Simulation summary

Calculations on zinc-blende boron arsenide (uniaxial [111] strain of +3%) with GFN1-xTB (tight binding) yield a calculated band gap of 1.19 eV. In experiments on unstrained BAs (cubic (zinc blende), F-43m), the band gap is 1.82 eV (single crystal, 300 K, UV-visible absorption).
With PW91, we obtain for TiTaNb2C4 (I-4m2) a calculated band gap of 0.00 eV.
With GW (G0W0 from PBE), we obtain for fluorite calcium fluoride a calculated band gap of 10.62 eV. Measurements on it find a band gap of 12.1 eV (bulk).
With DFT (PBE), we obtain for rhombohedral TiTaC (R3m) a calculated band gap of 0.00 eV.
Calculations on rhombohedral CdZnSeTe (R3m) (lattice fixed to that of HgZnSeTe) with HSE06 hybrid DFT yield a calculated band gap of 0.84 eV.
With PBE0@PBE, we obtain for rhombohedral KYTe2 (R-3m) a calculated band gap of 2.64 eV.
Calculations on niningerite (magnesium sulfide) with RPBE yield a calculated band gap of 2.96 eV.
With HSE03, we obtain for antifluorite magnesium silicide (uniaxial [111] strain of -1.2%) a calculated band gap of 0.37 eV. In experiments on unstrained Mg2Si (antifluorite, Fm-3m), the band gap is 0.77 eV (0 K).
With GW (G0W0 from PBE), we obtain for w-aluminum nitride (at 20 GPa) a calculated band gap of 6.46 eV. Measurements on AlN (P63mc) at ambient pressure find a band gap of 6.0 eV (direct).
With WC, we obtain for cubic NbFeSb (niobium iron antimonide) (F-43m) a calculated band gap of 0.54 eV. In the lab, it shows a band gap of 0.41 eV (room-temperature FTIR reflectance).
With DFT (PBE), we obtain for L12 MgAg3 (Pm-3m) (-0.8% biaxial strain parallel to (001)) a calculated band gap of 0.00 eV.
With DFT-LDA, we obtain for trigonal SrZn2As2 (P-3m1) a calculated band gap of 0.21 eV.